compound  space group  case  theory  remark  result  experiment
Ge2N2O  Cmc21  +2% uniaxial strain along [010], other dimensions held  HISS  -  theoretical band-gap energy 5.34 eV  -
Au2AgNiIn2  C2, No. 5  (010) plane strained biaxially by +3%  DFT-HSE06  doubtful: it relaxed to a cell whose proportions differ from the given one's by over 8%; without LO-TO splitting  highest phonon wavenumber at q = 0 (without LO–TO splitting) 205 cm⁻¹  -
Hf2Ta3VC4  C2, No. 5  -  MS-B86bl  -  density of states within about 0.4 eV of the Fermi energy 0.327 states/eV per atom; ΔE_mix vs. Immm HfV2C2 and Immm HfTa2C2 17.09 meV atom⁻¹  -
TiPdGeSi  Pmn2_1, No. 31  -  DFT-r2SCAN  -  lowest zone-center optical phonon frequency (negative if imaginary) 104.7 cm⁻¹  -
Sc3Ga2N5  C2/m  -  WC  -  theoretical band-gap energy 0.97 eV  -
InAu2Sb  R-3m, No. 166  [1-100] axis strained by +2.4%, remaining dimensions unchanged  HSEsol  -  theoretical band-gap energy 0.00 eV  -
CsPtO6I  P312, No. 149  -  DD-RSH-CAM  -  theoretical E_g (direct) 5.803 eV  -
CaRh3SnGe  P-6m2, No. 187  -  DFT-r2SCAN  without LO-TO splitting  highest phonon wavenumber at q = 0 (without LO–TO splitting) 267 cm⁻¹  -
Hg4SeTe3  Pm, No. 6  -  DFT-PBEsol  -  ΔE_f -0.15 eV per atom  -
CaHfSiO5  C2/c  -  DFT-r2SCAN  -  a-axis length 6.738 Å; cell parameter along the b axis 8.904 Å; c-axis lattice parameter 7.367 Å; calculated density 5.352 g cm⁻³; average nearest-neighbour interatomic distance 1.799 Å; conventional unit cell angle β 113.5 deg  -
InGa3P3Sb  R3m, No. 160  (0001) plane strained biaxially by +1%  r2SCAN+SOC  -  mean atomic volume 24.0 Å³ per atom  -
TaRhNiCu  I-4m2, No. 119  -  RPA@r2SCAN  -  ΔE_f -0.34 eV per atom  -
CsKTiF6  P312, No. 149  with the lattice vectors of CsKZrF6  rev-vdW-DF2  -  theoretical E_g (direct) 4.883 eV  -
LuInSi2O7  C2  -  MACE-MPA-0 (machine-learned potential)  -  G_Hill 65.25 GPa; VRH Young's modulus 170.5 GPa; Poisson's ratio (Hill) 0.306; aggregate compressional wave velocity V_P 6.523 km s⁻¹; speed of sound (shear waves, polycrystal) 3.446 km s⁻¹; elastic Debye temperature θ_D 493.1 K  -
Ba2AuSb  Fm-3m, No. 225  -  TM  -  mean atomic volume 33.9 Å³ per atom  -
Lu3CuO6  P-1, No. 2  +2% strain applied along the [100] axis  DFT-r2SCAN  without LO-TO splitting  highest phonon wavenumber at q = 0 (without LO–TO splitting) 645 cm⁻¹  -
rock-salt TiC  Fm-3m  -1% uniaxial strain along [111]  GFN1-xTB (tight binding)  -  strain-induced change in total energy 1.066 meV atom⁻¹; σ (uniaxial, tension positive) -3.535 GPa  -
L12 TiPd3  Pm-3m  -3% uniaxial strain along [111]  CHGNet 0.3.0 (machine-learned potential)  -  mean atomic volume 15.1 Å³ per atom  unstrained TiPd3 (Pm-3m): volume = 13.94 Å³/atom (diffraction)
InGa5Sb3As3  P3m1  -  DFT-PBEsol  -  bulk modulus K 56 GPa  -
SrAlInSnO6  R3, No. 146  (11-20)-plane biaxial strain: +2%, cell clamped out of plane  HSE06+BSE  -  n_BSE(589 nm) 1.959  -
ceria (CeO2)  -  +3% shear deformation between [001] and [110]  HSE06+BSE  doubtful  E_b (lowest direct exciton) 0.422 eV; lowest dipole-allowed exciton energy 3.234 eV; n_BSE(589 nm) 2.724  unstrained CeO2 (Fm-3m): refractive index = 2.33 (mean index)
ZrZn5  Cmmm  -  DFT-HSE06  -  lowest zone-center optical phonon frequency (negative if imaginary) 88.51 cm⁻¹  -
CdZn3SeTe3  R3m, No. 160  at a pressure of 8 GPa  WC  -  mean atomic volume 25.4 Å³ per atom  -
AuSeCl  P-1  -  DFT (LDA)  doubtful  orientationally averaged effective hole mass (harmonic average) 1.402 m_e  -